Computed values

We ran RPBE on the (001) surface of ZrTaSb in I4/mmm and found that its hydrogen adsorption energy calculated with the RPBE functional is 0.306 eV. When Cs₁₂Ir₃VF₂₈ in Immm is calculated with r2SCAN, the computed band gap is 0.20 eV. When AgZn₂InPo₄(110) surface in I4̄2m is calculated with r2SCAN (remark: on the ZnPo side of (110), C next to Zn, H to Po), the r²SCAN co-adsorption energy of adjacent CH₄ fragments is 1.56 eV. Measurements on Fe3Al2Si4 (Cmcm) find a volume of 12.81 Å³/atom (293 K, diffraction). We ran r2SCAN on Fe₃Al₂Si₄ in Cmcm and found that its volume is 12.2 Å3/atom. We ran r2SCAN on GdHg(110) surface in Pm3̄m (remark: on (110), next to Gd) and found that its Ea(NH₃* dissociation, r2SCAN) is 1.09 eV, its r²SCAN barrier height Eb for dissociative chemisorption of gaseous NH₃ is 0.17 eV, its r²SCAN co-adsorption energy of adjacent NH₃ fragments is -2.20 eV and its ETS for NH₃ dissociation in r2SCAN is 0.17 eV. When Ca₃La₂Ag₃VF₁₈ in Pm is calculated with r2SCAN (remark: the magnetic order is undecided), the total magnetic moment per atom is 0.07 μ_B/atom. When Cu₃AsTe₄ in P4̄3m is calculated with r2SCAN, the bulk modulus B is 57 GPa. We ran r²SCAN+rVV10 on spinel Er₂MgSe₄(311) surface and found that its surface energy σ is 0.84 J/m2. When Li₂Si₃O₇(100) surface in Pbcm is calculated with r²SCAN+rVV10, the semilocal IP is 8.08 eV and the CBM depth below vacuum (semi-local functional) is 2.16 eV. As measured, Cu3Al (phase not stated) has a formation enthalpy of -16.8 kcal/mol (298 K). We ran r2SCAN on Cu₃Al in Pmmn and found that its ΔHf is -0.20 eV per atom. We ran r2SCAN on CeIrSi₃ in I4mm and found that its volume is 17.6 Å3/atom. Measurements on BiCrO3 (perovskite, C2/c) find a density of 8.715 g/cm³ (from unit-cell volume). When BiCrO3 in Pnma is calculated with r²SCAN+U+rVV10, the density is 8.88 g/cc and the energy relative to competing phases is 1 meV/atom. When CaMoO₄(100) surface in I4₁/amd is calculated with r²SCAN+rVV10, the CBM depth below vacuum (semi-local functional) is 3.97 eV and the semilocal IP is 8.15 eV. When Cs3Pd2Hg7 in I4/mmm is calculated with r2SCAN, the average surface energy of the equilibrium crystal shape is 0.20 J/m2, the dominant facet family's share of the equilibrium crystal shape (ECS) area is 55 %, the flatness of the Wulff construction is 2.366, the elongation ratio of the Wulff shape is 1 and the formation energy of a 5 nm nanoparticle is -0.227 eV per atom. When Ba₂Ti₁₁O₂₄(111̄) surface in P1̄ is calculated with r2SCAN, the surface energy σ is 0.71 J/m2. When AuSc₇Mo₁₂O₄₈ in P1 is calculated with HSE06, the computed smallest direct band-gap energy Eg,dir is 3.25 eV. We ran HSE06 on Ba₂Ca₂As₂O in I4/mmm and found that its computed smallest direct band-gap energy Eg,dir is 1.08 eV and its computed band gap with SOC is 0.96 eV. When CaPt₄Si₂(410) surface in Pnma is calculated with r2SCAN, the surface energy σ is 1.18 J/m2. We ran r2SCAN on LaZn₂Al₂(112) surface in I4/mmm (remark: on (112), C next to Al, O to Al and La) and found that its Ea(CO₂* dissociation, r2SCAN) is 0.45 eV. We ran r2SCAN on Lu₃Si₄(110) surface in Immm and found that its surface energy σ is 1.14 J/m2. We ran r²SCAN+rVV10 on BiMgScSe4 in P2/m and found that its bulk modulus B is 54 GPa. When the (110) surface of AlTa2O6 in P42/mnm is calculated with PBEsol, the electron work function is 4.55 eV. When ordered Hg₀.₅Zn₀.₅S in R3m is calculated with r2SCAN, the bulk modulus B is 66 GPa. When Co₁₁PdGa₂₄ in I4/mmm is calculated with r2SCAN, the computed band gap is 0.00 eV. When Ta₂WRe in Fm3̄m is calculated with r2SCAN, the computed band gap is 0.00 eV. We ran HSE06 on Bi₂Ge₂Se₅ in P3̄m1 and found that its computed smallest direct band-gap energy Eg,dir is 0.79 eV. We ran r²SCAN+rVV10 on B-Gd₂O₃ (remark: the magnetic order is undecided) and found that its total magnetic moment per atom is 0.00 μ_B/atom. When Li4TaO5 in I4/m is calculated with r2SCAN, the volume is 9.0 Å3/atom. When Bi₄As₂Se₃ in P3̄m1 is calculated with r2SCAN, the volume is 28.9 Å3/atom. We ran r2SCAN on ZrZn₃(221) surface in Pm3̄m and found that its surface energy σ is 1.56 J/m2. Experimentally, Bi2Te3 (R-3m) has a formation enthalpy of -78.24 kJ/mol (298 K). When rhombohedral Bi₂Te₃ in R3̄m is calculated with r²SCAN+D4, the ΔHf is -0.27 eV per atom. When the (310) surface of Ti2AgBe2 in P4/mbm is calculated with r2SCAN, the electron work function is 4.29 eV.